Calculated properties

At the LDA level, Sr2HfSnO6 [C2/m] shows a ΔE_f of -3.16 eV per atom.

At the SevenNet-0 (machine-learned potential) level, hcp Cd shows a mean atomic volume of 23.0 Å^3/atom. In the lab, it shows a volume of 21.59 Å³/atom (diffraction).

At the PBEsol+D3 level, a neutral gallium-on-selenium antisite defect (site 4 of 4) in ordered GaSe0.5S0.5 [P3m1] (48-atom cell, from the pure elements) (remark: doubtful: it includes the strain energy of another functional's geometry) shows an E_form of 3.13 eV.

At the PBE0@PBE level, the (001) facet of ordered Ge0.5Si0.5O2 [P2_1] (21.4 Å film) shows a computed VBM–CBM gap of 5.25 eV.

According to LDA, Cd substituting for Au in CsRb3Au4 [P4/mmm] (25% Cd) has a unit-cell parameter a of 5.963 Å, a c-axis lattice parameter of 7.455 Å, an average distance from the dopant site to its 14 nearest neighbors of 3.784 Å and a change in average atomic volume of 7.726 %.

According to SevenNet-l3i5 (machine-learned potential), F substituting for O (site 6 of 6) in HfZr3O8 [Pmm2] (1 in 16) has a substitutional energy of 0.35 eV.

At the LDA level, a selenium-on-chlorine substitution in α-CsCl [Pm-3m] (1 in 16) (remark: doubtful: it includes the strain energy of another functional's geometry) shows a substitutional energy of 3.95 eV.

According to PET-MAD-S 1.6 (machine-learned potential), VMoGe4 [P21/m] has a bulk elastic modulus of 151 GPa.

At the r2SCAN level, a copper-on-ruthenium substitution in marcasite-type RuSb2 [Pnnm] (1 in 8) (remark: doubtful: the moment doesn't fit the electron count, so bands are partly filled on this k-mesh) shows a computed HOMO-LUMO gap of 0.000 eV.

At the optB88-vdW level, eta-AuSn4 [Ccce] shows an electronic DOS in a window of about ±0.2 eV centered on the Fermi energy of 0.506 states/eV per atom.

According to PBE, a neutral lutetium-on-yttrium antisite defect (site 1 of 2) in La2Y2Lu2O9 [P3m1] (45-atom cell, from the pure elements) has an E_form of 0.29 eV.

According to PBE, the (11-20) facet of LaLuO3 [P3m1] (7.5 Å film) has an electron affinity of 1.33 eV.

At the PBEsol level, the (001) facet of rock-salt PbSe (12.2 Å film) shows an ionization potential of 4.45 eV.

At the HSEsol level, an arsenic-on-selenium substitution (next to 3 Sb) in a sheet of BiSbSe3 (1 in 21) shows a computed largest energy gap near the Fermi level of 0.769 eV, a computed HOMO-LUMO gap of 0.095 eV, a total spin magnetic moment of the cell of 1 μ_B and a highest spin magnetic moment among all atomic sites of 0.097 μ_B.

At the PBEsol level, HfGeSi4N8 [I-4] (remark: doubtful) shows a ΔE_f of -1.01 eV per atom.

According to MACE-MPA-0 (machine-learned potential), a carbon-on-nitrogen substitution (next to 1 Ge and 3 Si) in GeSi2N4 [Imma] (1 in 16) has a substitutional energy of 2.62 eV.

At the LAK level, CaMgRb2F6 [Fm-3m] shows a ΔE_f of -3.75 eV per atom.

At the vdW-DF-cx level, a two-dimensional structure of H2CrO2 [Cmc2_1] (2 layers) (remark: not the ground state) shows a highest spin magnetic moment among all atomic sites of 3.624 μ_B.

According to PET-OMAD-S (machine-learned potential), Ti2TaNbV2N6 [C2] has a ΔE_f of -1.44 eV per atom.

According to LDA, the (100) surface of Co2ZrSi2 [I4/mmm] (3.7 Å film) has an electronic DOS in a window of about ±0.2 eV centered on the Fermi energy of 0.888 states/eV per atom.

At the MACE-MPA-0 (machine-learned potential) level, an aluminum-on-silicon substitution (next to 2 Co and 2 Ni) in Co3NiSi8 [P-1] (1 in 24) shows a substitutional energy of -0.21 eV.

At the PBE level, ordered Na0.5Li0.5Cl [P4/mmm] (remark: doubtful: it includes the strain energy of another functional's geometry) shows a ΔE_f of -1.79 eV per atom.

According to HSEsol, a thin (101)-oriented layer of RbInTe2 (about 8 Å thick, with Au for the outermost Rb) has an ionization potential of 5.79 eV.

At the r²SCAN+D3(BJ) level, a neutral F interstitial in Mo3ReS7Te [P3m1] (36-atom cell) shows an electronic DOS in a window of about ±0.4 eV centered on the Fermi energy of 0.127 states/eV per atom.